First-principles data

According to r²SCAN, trigonal AlGa2AsSb2 [P3m1] (+1.5% uniaxial strain along [0001]) has a calculated electronic band gap of 0.00 eV.
At the MACE-MPA-0+D3(BJ) (machine-learned potential) level, orthorhombic silver antimony diselenide (AgSbSe2) [Pnma] shows a cell volume per atom of 26.2 Å3/atom.
At the LDA level, Rb2TeO4 [I4/mmm] shows a calculated direct gap E_g,dir of 2.004 eV.
According to r²SCAN, In4Al3P6As [R3m] has a hole effective mass (harmonic mean over directions) of 0.293 m_0.
At the SCAN+rVV10 level, γ-P3N5 [Imm2] shows a cell volume per atom of 9.2 Å3/atom. In the lab, it shows a volume of 9.25 Å³/atom (diffraction).
According to HSE, AuSn2 [C2/c] has a cell volume per atom of 23.7 Å3/atom. In the lab, AuSn2 (Pbca) shows a volume of 23.72 Å³/atom (diffraction).
At the GGA-PBEsol level, monoclinic ZnPb2SeS2 [C2/c] shows a wavenumber of the lowest-lying optical phonon at the Brillouin zone centre (negative if imaginary) of -121.9 cm⁻¹.
According to r²SCAN, Sn2Si2Ge [Cm] (remark: doubtful: the gap is so narrow that the bands may be inverted) has a conduction-band effective mass of 0.14 m_0.
At the GGA-PBEsol level, monoclinic SnZn2Mg2GeO8 [C2/m] shows a formation energy per atom of -1.99 eV atom⁻¹.
At the AM05 level, tetragonal InB4P4Sb [I-4] shows a cell volume per atom of 15.1 Å3/atom.
According to MS-PBEl, cubic Mg-Sc-Ga compound MgSc2Ga [Fm-3m] has a cell volume per atom of 20.6 Å3/atom.
At the r²SCAN level, cubic gallium orthoniobate (GaNbO4) [F-43m] shows a theoretical density of 2.512 g/cm3, a mean nearest-neighbor separation of 1.820 Å, an a-axis lattice constant of 8.431 Å and a mean distance between the gallium site and the 4 closest atoms of 1.817 Å.